First-principles data

LDA run on monoclinic IrRhPt10 in C2/m, No. 12, +1.5% biaxial strain in the (001) plane finished: density of states within about 0.4 eV of the Fermi energy = 1.552 states/eV per atom
r²SCAN run on Ti2NbNi in Cmmm finished: density of states within about 0.4 eV of the Fermi energy = 1.103 states/eV per atom
HSE06+D3(BJ) run on monoclinic HfTa2Pt2S10 in C2/m, No. 12, -1.5% biaxial strain in the (100) plane finished: density of states within about 0.4 eV of the Fermi energy = 0.212 states/eV per atom, ΔE vs. the undeformed cell = 4.280 meV per atom, ⟨σ∥⟩ (tension positive) = -2.438 GPa
HSEsol run on VAu2 in Cmcm finished: density of states within about 0.4 eV of the Fermi energy = 0.312 states/eV per atom, highest spin moment of any atom = 2.425 Bohr magnetons
r²SCAN run on CoSnSi in F-43m finished: density of states within about 0.4 eV of the Fermi energy = 0.422 states/eV per atom, maximum zone-centre phonon frequency ω_max of the modelled cell = 280.4 cm⁻¹, excess enthalpy over a mechanical mixture of Fm-3m CoSi2 and Fm-3m CoSn2 = 190.2 meV per atom
r²SCAN run on tetragonal La5YAu4In2 in I4mm, No. 107, on the lattice of La5YAu4Ag2 (remark: doubtful: the average over energy may be far from the value at the Fermi level itself, and can even change the other way) finished: density of states within about 0.4 eV of the Fermi energy = 0.785 states/eV per atom
r²SCAN run on tetragonal Co2AlRu3Cu2 in I4mm, No. 107 finished: density of states within about 0.4 eV of the Fermi energy = 0.860 states/eV per atom, spin polarization near the Fermi level = -15.88 %, maximum zone-centre phonon frequency ω_max of the modelled cell = 324.7 cm⁻¹, highest spin moment of any atom = 1.735 Bohr magnetons
r²SCAN run on tetragonal MnN in I4/mmm, No. 139 finished: density of states within about 0.4 eV of the Fermi energy = 0.301 states/eV per atom, highest spin moment of any atom = 3.445 Bohr magnetons; vs measured: MnN (theta-MnN, tetragonally distorted NaCl type, I4/mmm): ordered moment 3.3 μB (for Mn, 300 K, neutron powder diffraction)
SG4 run on orthorhombic Ta2NbV3Mn6 in Cmmm, No. 65 finished: density of states within about 0.4 eV of the Fermi energy = 0.490 states/eV per atom, excess enthalpy over a mechanical mixture of P4/mmm NbVMn2 and P4/mmm TaVMn2 = 0.339 meV per atom
HSE06 run on monoclinic GaBiS2 in P2/c, No. 13 finished: density of states within about 0.4 eV of the Fermi energy = 0.091 states/eV per atom
r²SCAN+D3(BJ) run on ZrNb2MoS8 in P3m1 (remark: doubtful: two programs disagree under rVV10) finished: density of states within about 0.4 eV of the Fermi energy = 0.293 states/eV per atom
TPSS run on tetragonal Pd5Pt3Si4 in I-42m, No. 121 finished: density of states within about 0.4 eV of the Fermi energy = 0.372 states/eV per atom, excess enthalpy over a mechanical mixture of I4/mmm Pt2Si and I4/mmm Pd2Si = -17.21 meV per atom
optB88-vdW run on CaAu2Si2 in Fmmm finished: density of states within about 0.4 eV of the Fermi energy = 0.292 states/eV per atom
r²SCAN+rVV10+SOC run on tetragonal CaLaRu2Sn2 in P4mm, No. 99 finished: density of states within about 0.4 eV of the Fermi energy = 0.540 states/eV per atom
SG4 run on SnSi7C2Ge6 in Imm2 finished: density of states within about 0.4 eV of the Fermi energy = 0.227 states/eV per atom
BEEF-vdW run on tetragonal Ru2CuAl3 in P4/mmm, No. 123 finished: density of states within about 0.4 eV of the Fermi energy = 0.414 states/eV per atom